DFT results

We ran DFT (PBE) on W2Mo2GeSi7 (P4mm) (-1.2% biaxial strain in the (001) plane) and found that its volume is 13.6 Å³ per atom.

We ran MACE-MPA-0 (machine-learned potential) on Au₃Ni₃Mn₂ (P-4m2, #115) and found that its lowest optical phonon at the zone centre (negative if imaginary) is 71.22 cm⁻¹.

We ran PET-OMat-S (machine-learned potential) on AgLi₂ (P6/mmm, #191) and found that its shear modulus (Hill average) is 13.38 GPa, its Young's modulus (Hill average) is 35.43 GPa, its elastic constant C11 is 49.29 GPa, its elastic constant C12 is 23.87 GPa, its elastic constant C13 is 18.09 GPa and its elastic constant C33 is 88.63 GPa.

We ran DFT (LDA) on TiSiO₄ (Cmmm, #65) and found that its formation energy is -3.17 eV per atom.

We ran DFT (PBEsol) on a 2D sheet of BiTeI (under an in-plane biaxial strain of +2%) and found that its mean distance to the nearest neighbour is 3.110 Å, its height between the outermost atoms is 3.674 Å, its shortest distance from Te to its first shell of neighbours is 3.043 Å and its longest distance from Te to its first shell of neighbours is 3.043 Å.

We ran DFT (PBE) on Bi₂YGa (P3m1, #156) (remark: doubtful) and found that its density of states within about 0.2 eV of the Fermi level is 0.076 states/eV per atom.

We ran DFT (PBEsol) on Na₂K₂OBr₂ (I4/mmm, #139) and found that its formation energy is -1.46 eV per atom.

We ran WC on rutile VO₂ (under biaxial strain of +2.4% in the (001) plane) and found that its magnetic moment is 0.33 μB per atom.

When ReTe₂ (P-3m1, #164) is calculated with rVV10, the density of states within about 0.2 eV of the Fermi level is 0.718 states/eV per atom, the mean Fermi velocity is 3.200 10⁵ m/s, the spin polarisation near the Fermi level is 56.23 %, the largest spin moment on one atom is 0.902 μB and the energy relative to the trigonal prismatic (2H) structure is 90.23 meV/atom.

When Rb₂KCs₃Cl₃Br₃ (Cmm2, #35) (under biaxial strain of +3.6% in the (010) plane) is calculated with DFT (r2SCAN) (remark: doubtful), the hole mass (harmonic mean over directions) is 1.746 m_e.

When GaSc2BN4 (Pmm2) (on the lattice of GaAl2BN4) is calculated with rev-vdW-DF2, the mean distance to the nearest neighbour is 1.648 Å and the mean distance from the Sc site to its 3 nearest neighbours is 1.876 Å.

We ran PET-OMat-S (machine-learned potential) on AgCo₂Ir (P3m1, #156) and found that its shear modulus (Hill average) is 70.52 GPa, its Young's modulus (Hill average) is 186.7 GPa, its elastic constant C11 is 328.4 GPa, its elastic constant C12 is 144.0 GPa, its elastic constant C13 is 98.06 GPa and its elastic constant C33 is 272.0 GPa.

We ran MACE-MPA-0+D3(BJ) (machine-learned potential) on BaTiO2S (P4/mmm) and found that its lowest optical phonon at the zone centre (negative if imaginary) is -339.4 cm⁻¹.

When Ta₂LaAgO₇ (P4/mmm, #123) is calculated with DFT (PBEsol), the electron effective mass is 0.59 electron masses.

We ran PBE+U on SrEu2Rh8B6 (Fmmm) and found that its formation energy is -0.57 eV per atom.

Experiment gives Si (Ia-3) a Debye temperature of 517 K (polycrystal, calorimetric, low-temperature heat capacity). Experiment gives Si (diamond, Fd-3m) a transverse speed of sound of 5845 m/s (298 K). When Si-III is calculated with SCC-DFTB (tight binding), the transverse speed of sound in a polycrystal is 4.807 km/s and the elastic Debye temperature is 601.1 K.

We ran PET-OMAD-S (machine-learned potential) on AlCuTi₂ (P4/mmm, #123) and found that its bulk modulus is 112 GPa.

We ran DFT (PBE) on Al₄GaSb₅ (Cm, #8) (under biaxial strain of +1.2% in the (100) plane) and found that its lattice constant a is 14.60 Å, its lattice constant b is 4.464 Å, its lattice constant c is 10.91 Å, its density is 4.251 g/cm³, its mean distance to the nearest neighbour is 2.702 Å and its shortest distance from Sb to its first shell of neighbours is 2.698 Å.

When rock salt LaS is calculated with DFT (PBE) (remark: without LO-TO splitting), the highest zone-center phonon is 252 cm⁻¹.

We ran DFT (PBEsol) on LiBSe2 (Cm) (at 5 GPa) and found that its volume is 16.7 Å³ per atom.

We ran PET-OMat-S+D3(BJ) (machine-learned potential) on BiSb₃S₂Te₄ (R3m, #160) and found that its shear modulus (Hill average) is 14.63 GPa and its Young's modulus (Hill average) is 38.59 GPa.

When Al₆P₅As (P3m1, #156) is calculated with DFT (PBEsol), the lowest optical phonon at the zone centre (negative if imaginary) is 55.05 cm⁻¹ and the mean electronic relative permittivity is 8.495.

We ran DFT (PBEsol) on SnMg₂SiN₄ (I-4, #82) (under biaxial strain of -1% in the (001) plane) and found that its hole mass (harmonic mean over directions) is 1.116 m_e, its energy relative to the unstrained cell is 1.197 meV/atom and its mean in-plane stress, positive in tension is -1.528 GPa.

When L10 InMg is calculated with WC, the density of states within about 0.2 eV of the Fermi level is 0.397 states/eV per atom and the mean Fermi velocity is 12.81 10⁵ m/s.